First-principles data

## Cr<sub>3</sub>Rh<sub>4</sub>(100) surface in I4/mmm, no. 139, 5.3 Å film
r2SCAN+rVV10 results
remark: doubtful: the cells may differ in a second way, such as a distortion that only some of them made, so their differences needn't come from the stated change
work function: 4.80 eV

## TiCu<sub>2</sub>Al in P6<sub>3</sub>/mmc, no. 194
DFT (r2SCAN) results
lattice constant a: 4.106 Å
lattice constant c: 7.591 Å

## BaPd<sub>4</sub>B in Pnma, no. 62, neutral native Pd interstitial (Pd<sub>i</sub>), 24-atom cell
DFT (r2SCAN) results
largest shift of a host atom: 0.724 Å

## MgRhSi<sub>2</sub> in Cmcm, no. 63, neutral vacancy on the Si sublattice (VSi), 32-atom cell, from the pure elements
DFT (r2SCAN) results
formation energy: 1.31 eV

## ZrSe2 in C2/m, P substituting for Se, 1 in 24
DFT-LDA results
computed gap between filled and empty levels: 0.000 eV

## K2NaCdF6 in I4/m, neutral H interstitial, 30-atom cell
DFT (r2SCAN) results
remark: doubtful: the average over energy may be far from the value at the Fermi level itself, and can even change the other way
density of states within about 0.4 eV of the Fermi level: 0.424 states/eV per atom

## TiSe<sub>2</sub> in P6<sub>3</sub>/mmc, no. 194, ultrathin sheet, 1 layer
rev-vdW-DF2 results
computed band gap: 0.00 eV
experiment: TiSe2 (single layer, (1x1) normal phase, P-3m1): band gap = 0.1 eV (monolayer, film, 300 K, ARPES)

## ScPt2Zn in P4/mmm, neutral Sc vacancy, 32-atom cell, from the pure elements
DFT (PBEsol) results
formation energy: 4.21 eV

## SrPbCdO<sub>2</sub>Cl<sub>2</sub> in Cm, no. 8, neutral vacancy on the Sr sublattice (VSr), 28-atom cell
HISS results
computed widest gap near the Fermi level: 3.036 eV
computed gap between filled and empty levels: 0.783 eV
net spin moment of the cell: 2 μB
largest spin moment on one atom: 0.373 μB

## W<sub>2</sub>SeTe<sub>3</sub> in P2/m, no. 10, ultrathin sheet, 4 layers
hybrid DFT (HSE06) results
computed smallest direct gap: 1.408 eV
hole mass (harmonic mean over directions): 1.250 m_e

## SnBiSbTe4 in P2/m, sheet, 2 layers
rVV10 results
hole mass (harmonic mean over directions): 0.812 m_e

## HgZn<sub>2</sub>S<sub>3</sub>(11-20) surface in P3m1, no. 156, 5.8 Å film
hybrid DFT (HSE06) results
electron affinity: 3.75 eV

## Y<sub>3</sub>Zn<sub>9</sub>Al<sub>2</sub> in C2/m, no. 12, neutral Y on the Al site (YAl), 28-atom cell
DFT (PBEsol) results
density of states within about 0.4 eV of the Fermi level: 0.476 states/eV per atom

## Pb<sub>5</sub>CdS<sub>6</sub>(010) surface in C2/m, no. 12, 12.3 Å film
EV93 results
ionization energy: 4.15 eV

## Zn<sub>2</sub>Si<sub>2</sub>PSb<sub>2</sub>As in C2, no. 5
PET-MAD-S 1.6+D3(BJ) (machine-learned potential) results
transverse speed of sound in a polycrystal: 2.840 km/s
elastic Debye temperature: 329.1 K

## M-type GdTaO<sub>4</sub>, W-for-Gd substitution (WGd), 1 in 4
hybrid DFT (HSE06) results
substitution energy: 8.16 eV

## chalcopyrite CuAlS<sub>2</sub>, O-for-S substitution (OS), 1 in 16
hybrid DFT (HSE06) results
remark: doubtful: it includes the strain energy of another functional's geometry
substitution energy: -1.94 eV

## wurtzite-derived CdGeN<sub>2</sub>(010) surface, 3.4 Å film
DFT (r2SCAN) results
surface energy: 1.44 J/m2

## TlPtAsO<sub>6</sub>(11-20) surface in P312, no. 149, 7.6 Å film
DFT (r2SCAN) results
ionization energy: 7.09 eV

## Hf<sub>4</sub>ZrC<sub>2</sub>N<sub>3</sub>(110) surface in I4mm, no. 107, 4.6 Å film
DFT (r2SCAN) results
mean distance to the nearest neighbour: 2.194 Å
distance between the film's outermost nuclei: 2.477 Å
shortest distance between two atoms: 2.133 Å

## AlBrI<sub>2</sub> in Cm, no. 8
HSE06+D3 results
lattice constant a: 14.20 Å
lattice constant b: 4.080 Å
lattice constant c: 6.197 Å

## Hf<sub>3</sub>NbAl<sub>2</sub>C<sub>2</sub>(11-20) surface in P3m1, no. 156, 4.8 Å film
hybrid DFT (HSE06) results
work function: 3.67 eV

## Mo<sub>4</sub>Fe<sub>3</sub> in Cmmm, no. 65, neutral vacancy on the Mo sublattice (VMo) (14-fold site), 42-atom cell, Fe-rich
DFT (r2SCAN) results
remark: doubtful: the cells may be in different spin or electronic states, so their differences needn't come from the stated change
formation energy: 2.92 eV

## TaRu<sub>5</sub>(10-10) surface in P-62m, no. 189, 16.4 Å film
SG4 results
work function: 4.45 eV

## Ca<sub>2</sub>Rh<sub>3</sub>Pt in R-3m, no. 166, Ba-for-Ca substitution (BaCa), 1 in 8
DFT (r2SCAN) results
lattice constant a: 5.335 Å
lattice constant c: 13.26 Å
mean distance from the doped site to its 16 nearest neighbours: 3.226 Å
change in volume per atom: 1.942 %

## tetragonal ZrO<sub>2</sub>, Lu-for-Zr substitution (LuZr), 1 in 8
DFT (PBEsol) results
net spin moment of the cell: 0.906 μB
largest spin moment on one atom: 0.053 μB

## BaCuO2 in P4/mmm, neutral O vacancy, 32-atom cell, from the pure elements
DFT-LDA results
remark: doubtful: it includes the strain energy of another functional's geometry
formation energy: 2.37 eV

## MoVS3Se in Pmm2
HSE12 results
density of states within about 0.4 eV of the Fermi level: 0.282 states/eV per atom

## D03 Mg<sub>3</sub>Tb(110) surface, 5.1 Å film
DFT (PBEsol) results
mean distance to the nearest neighbour: 3.135 Å
distance between the film's outermost nuclei: 3.405 Å
shortest distance between two atoms: 3.110 Å

## Cs2SrSn2S4 in C2/m, (110) surface, 7.9 Å film
DFT-LDA results
computed band gap: 1.40 eV

## Ti<sub>3</sub>Nb<sub>2</sub>Ru<sub>6</sub>Al in Pmm2, no. 25, neutral Al on the Nb site (AlNb) (site 2 of 2), 24-atom cell, from the pure elements
DFT (PBEsol) results
formation energy: -1.39 eV

## RuCuAl in F-43m, no. 216, Mo-for-Ru substitution (MoRu), 25% Mo
DFT-LDA results
remark: doubtful: the moment doesn't fit the electron count, so bands are partly filled on this k-mesh
net spin moment of the cell: 0.804 μB
largest spin moment on one atom: 0.201 μB